First-principles data

formula & symmetry & system & method & remark & result & experimental value \\
\hline
MnRhPtSn & I-4m2 & - & r2SCAN & - & largest atomic moment 4.03 μB; magnetisation 0.82 T; size of the spin polarisation at Fermi level 4 %; lead of parallel spins over the best other order 65 meV per magnetic atom & - \\
LuLiRb$_{2}$F$_{6}$ & R-3m & - & HSE06 & - & volume 17 Å³ per atom & - \\
Lu$_{4}$PbRbTe$_{4}$ & P6$_{3}$/mmc & - & r2SCAN & - & calculated band gap 0.0 eV & - \\
FeCuK$_{2}$Cl$_{6}$ & P4/mnc & - & r2SCAN+rVV10 & - & calculated band gap 0.2 eV & - \\
Li5Fe3O8 & F222 & - & r2SCAN+U & the magnetic order is undecided & largest atomic moment 3.72 μB; magnetisation 0.42 T; size of the spin polarisation at Fermi level 100 %; lead of parallel spins over the best other order -12 meV per magnetic atom & - \\
alpha-copper(II) orthovanadate & - & - & r2SCAN+U & - & calculated least direct gap 1.05 eV & - \\
brannerite cadmium metavanadate & - & - & r2SCAN & - & density 4.80 g/cm³; energy above competing phases -12 meV/atom; cohesive energy 5.35 eV/atom & density = 4.28 g/cm³ \\
CaZnPb & P63mc & - & r2SCAN & - & energy of formation -0.5 eV per atom & - \\
As$_{2}$I$_{4}$·H$_{2}$O & P1 & - & HSE06 & - & calculated band gap 2.6 eV & - \\
RbIF$_{6}$ & R-3 & - & PBE & - & density 3.49 g/cm³; energy above competing phases -93 meV/atom; cohesive energy 3.08 eV/atom & - \\
OsCrO$_{4}$ & P2$_{1}$/c & - & r2SCAN+U & - & density 8.11 g/cm³ & - \\
V$_{2}$CsF$_{6}$ & P6$_{3}$/mmc & - & r2SCAN+U & - & energy of formation -3.1 eV per atom & - \\
MnCoRuSb & F-43m & - & r2SCAN & - & energy of formation -0.2 eV per atom & - \\
Mn2Sb6Se11 & P-3m1 & - & r2SCAN+rVV10 & - & volume 27 Å³ per atom & - \\
OsRb$_{2}$SbO$_{6}$ & Fm-3m & - & r2SCAN & - & energy of formation -1.4 eV per atom & - \\
Sn$_{3}$Gd$_{5}$ & P6$_{3}$/mcm & - & r2SCAN & - & largest atomic moment 7.39 μB; magnetisation 1.87 T; size of the spin polarisation at Fermi level 82 %; lead of parallel spins over the best other order 55 meV per magnetic atom & - \\
MgCsSbAs & I4/mmm & - & r2SCAN+rVV10 & - & energy of formation -0.6 eV per atom & - \\
sulvanite Cu3NbS4 & P-43m & - & HSE06 & - & calculated least direct gap 3.11 eV & - \\
scheelite-type lithium yttrium double molybdate & I-4 & - & r2SCAN & - & volume 12 Å³ per atom & LiYMo2O8 (P-1): volume = 13.00 Å³/atom (diffraction) \\
Co$_{3}$Si$_{4}$O$_{12}$ & C2/m & - & HSE06 & - & band gap by HSE06 3.28 eV & - \\
Mn$_{2}$Hg$_{3}$Te$_{2}$Cl$_{6}$ & P-3m1 & - & r2SCAN+rVV10 & - & density 5.33 g/cm³; energy above competing phases 8 meV/atom; cohesive energy 2.75 eV/atom & - \\
ordered SrHf$_{0.5}$Zr$_{0.5}$O$_{3}$ & I4/m & - & HSE06 & - & calculated least direct gap 5.51 eV & - \\
AlBaGeH & P3m1 & - & HSE06 & - & calculated least direct gap 1.64 eV & - \\
Fe$_{5}$CuS$_{8}$ & C2 & - & r2SCAN & - & largest atomic moment 3.51 μB; magnetisation 0.21 T & - \\
ArTl$_{2}$SiF$_{6}$ & I4/mmm & - & r2SCAN & - & density 5.35 g/cm³; energy above competing phases 32 meV/atom; cohesive energy 3.97 eV/atom & - \\
Rh$_{3}$VRb$_{2}$As$_{4}$ & P4$_{2}$/mcm & - & r2SCAN+rVV10 & - & density 6.11 g/cm³; energy above competing phases 55 meV/atom; cohesive energy 4.25 eV/atom; states at Fermi level 0.28 per eV per atom & - \\
ScW3B4 & Pmm2 & - & r2SCAN & - & bulk modulus 276 GPa & - \\
Cu$_{3}$RuLi$_{3}$ & P-3 & - & r2SCAN & - & density 4.99 g/cm³; energy above competing phases 233 meV/atom; cohesive energy 3.04 eV/atom; states at Fermi level 0.61 per eV per atom & - \\
RbCuCN2 & P63/mmc & no spin & r2SCAN & - & volume 27 Å³ per atom & - \\
U$_{3}$Na$_{4}$O$_{10}$ & I4/mmm & - & the learned potential PET-OMATPES, at its own relaxed structure and not DFT's & - & volume in a learned potential, at its own relaxed structure 15.32 Å³ per atom; formation energy in a learned potential, at its own relaxed structures -2.851 eV per atom; energy above rivals in a learned potential, at its own relaxed structures 181 meV per atom & - \\
ordered Ba$_{0.5}$Sr$_{0.5}$S$_{2}$ & P4/nbm & - & HSE06 & - & calculated band gap 2.4 eV & - \\
GaInCdTe$_{4}$ & I-4 & - & HSE06 & - & calculated band gap 1.8 eV & - \\